First-principles data

formula & space group & case & functional & remark & result & expt. \\
\hline
Cd6S3Se2Te & Cm & -0.5% uniaxial strain along [001] & PBEsol & - & calculated energy band gap 0.4 eV & - \\
ordered Hf$_{0.5}$Zr$_{0.5}$N & No. 123 & (001) in-plane biaxial strain of +1.6% & PBEsol & - & volume per atom 12 Å3/atom & - \\
ordered Mo$_{0.5}$W$_{0.5}$S$_2$ & No. 187 & (0001) in-plane biaxial strain of -0.5% & GFN1-xTB (tight binding) & doubtful: it relaxed to a cell whose proportions differ from the given one's by over 8% & softest optical mode frequency at q = 0 (negative if unstable) 23.20 1/cm & - \\
Nb$_3$V$_2$N$_5$ & No. 38 & (100) in-plane biaxial strain of +2% & LAK & - & calculated energy band gap 0.0 eV & - \\
Mg$_2$LaNbO$_6$ & No. 12 & - & AM05 & - & volume per atom 14 Å3/atom & - \\
Mn2GeB & Pmn21 & - & LDA & - & density of states within about 0.2 eV of the Fermi energy 0.874 states/eV per atom; degree of spin polarisation around E$_F$ -4.87 %; max. atomic spin moment m$_s$ 1.547 μB & - \\
MgCd$_2$Zn$_5$Te$_8$ & No. 156 & - & HSE06@PBE & - & calculated direct band gap 1.626 eV & - \\
B20 RuGe & - & (001) in-plane biaxial strain of -1.5% & MACE-MPA-0+D3(BJ) (machine-learned potential) & without LO-TO splitting & highest Γ-point phonon frequency 298 1/cm & - \\
HfMoN$_2$ & No. 187 & - & LDA & - & density of states within about 0.2 eV of the Fermi energy 0.288 states/eV per atom; average Fermi velocity 2.580 10⁵ m/s & - \\
Hg$_2$GeSe$_4$ & No. 5 & - & LDA & - & volume per atom 25 Å3/atom & Hg2GeSe4 (I-4): volume 25.87 Å³/atom (150 K, diffraction) \\
FeSi-type RuSi & P213 & - & PBE & - & a-axis length 4.736 Å; ρ$_{calc}$ 8.076 g/cm3; avg. NN distance r$_{NN}$ 2.392 Å; d$_{min}$(Ru–first shell) 2.392 Å; longest Ru bond length in the first coordination shell 2.901 Å & a = 4.707 Å (B20), density 8.25 g/cm³ (FeSi type) \\
CoAgAl2 & P4/mmm & -3.6% biaxial strain in the (001) plane & LDA & - & calculated energy band gap 0.0 eV & - \\